DFT results

SevenNet-0 (machine-learned potential) run on MgCo6Ge6 in P6/mmm, (10-10) in-plane biaxial strain of +1% finished: volume = 13.3 Å³/atom; vs lab value: unstrained MgCo6Ge6 (P6/mmm): volume = 13.27 Å³/atom (diffraction)
DFT (PBE) run on Ba3CdTa2O9 in P-3m1 finished: lattice constant a = 5.950 Å, lattice constant c = 7.358 Å, density = 7.583 g/cm³, mean distance to the nearest neighbour = 2.200 Å, shortest distance from Ba to its first shell of neighbours = 2.936 Å, longest distance from Ba to its first shell of neighbours = 3.049 Å; vs lab value: a = 5.88, c = 7.21 Å (powder XRD)
PET-OMAD-S (machine-learned potential) run on Pt10Tl2AsP in Pmmm, ε_[100] = -2.4%, uniaxial finished: energy relative to the unstrained cell = 3.209 meV/atom, uniaxial stress, positive in tension = -2.599 GPa
DFT-LDA run on Ag2Te (silver(I) telluride) in I4/mmm (remark: doubtful: it includes the strain energy of another functional's geometry) finished: energy of formation = 0.11 eV/atom; vs lab value: Ag2Te (orthorhombic): formation enthalpy = -36 kJ/mol (298 K)
optB88-vdW run on wurtzite Si0.5Ge0.5 finished: energy of formation = 0.06 eV/atom
r2SCAN meta-GGA run on PbSnSe2 in R-3m finished: lowest optical phonon at the zone centre (negative if imaginary) = -31.32 cm⁻¹
DFT (PBEsol) run on NaCl-type hafnium monocarbide finished: density = 12.94 g/cm³, mean distance to the nearest neighbour = 2.303 Å, lattice constant a = 4.607 Å, mean distance from the Hf site to its 6 nearest neighbours = 2.303 Å; vs lab value: density = 12.76 g/cm³ (fcc), a = 4.64 Å (powder, X-ray diffraction)
DFT (PBE) run on wurtzite zinc(II) selenide, (0001) in-plane biaxial strain of +2% (remark: without LO-TO splitting) finished: top optical phonon = 202 cm-1; vs lab value: unstrained ZnSe (zinc blende, F-43m): highest zone-centre phonon = 205 cm⁻¹ (powder, 300 K, Raman scattering)
MS2 run on Mg2GeTiO6 in Cc finished: hole mass (harmonic mean over directions) = 3.868 m_e
GW (G0W0 from LDA) run on KTlBr2 in P-3m1 finished: calculated smallest direct gap = 4.944 eV
PBE0 run on YInAlN3 in P2_1, under +1.2% shear between [100] and [010] finished: calculated band gap = 3.91 eV
DFT (PBE) run on CaNiSi2O6 in C2/c, under uniaxial strain of +2% in the [001] direction, other dimensions fixed finished: largest spin moment on one atom = 1.626 μB, energy relative to the unstrained cell = 2.633 meV/atom, uniaxial stress, positive in tension = 4.122 GPa
PBE+D3(BJ) run on ordered Ge1.5Si1.5N4 in C2 finished: mean electron mass = 0.39 m_e
HSE06 hybrid DFT run on double perovskite ScPb2SbO6 finished: calculated band gap = 4.06 eV
B3LYP run on CsFeS2 in Immm finished: net moment = 0.00 μB/atom
DFT (PBEsol) run on SnPbSi in P3m1 finished: energy of formation = 0.36 eV/atom
DFT (PBE) run on TiNbC2 in Imma (remark: doubtful: it includes the strain energy of another functional's geometry) finished: energy of formation = -0.79 eV/atom
PW91 run on face-centered cubic molybdenum finished: calculated band gap = 0.00 eV; vs lab value: Mo (Im-3m): band gap = 0 eV (a metal, no gap)
r2SCAN meta-GGA run on CuPt-ordered Ga2AsSb in R3m, -0.75% biaxial strain in the (0001) plane finished: density of states within about 0.2 eV of the Fermi level = 0.010 states/eV per atom, energy relative to the unstrained cell = 1.390 meV/atom, mean in-plane stress, positive in tension = -1.092 GPa
EAM (force field) run on Ti4CoAl7 in Imm2, (001) in-plane biaxial strain of -1.5% finished: energy relative to the unstrained cell = 2.335 meV/atom, mean in-plane stress, positive in tension = -1.554 GPa
r2SCAN meta-GGA run on TaVO5 in P2_1/m finished: energy of formation = -2.77 eV/atom
PET-OMat-S (machine-learned potential) run on Li2MnV3O8 in R3m, ε_[0001] = -0.5%, uniaxial finished: volume = 10.8 Å³/atom
optB88-vdW run on CoNiF4 in Cmmm, under +3.6% shear between [001] and [010] finished: largest spin moment on one atom = 2.581 μB
DFT (PBEsol) run on CdAl2SiO6 in P-6m2 finished: density = 4.290 g/cm³, mean distance to the nearest neighbour = 1.849 Å, lattice constant a = 3.241 Å, lattice constant c = 12.36 Å, mean distance from the Al site to its 6 nearest neighbours = 2.086 Å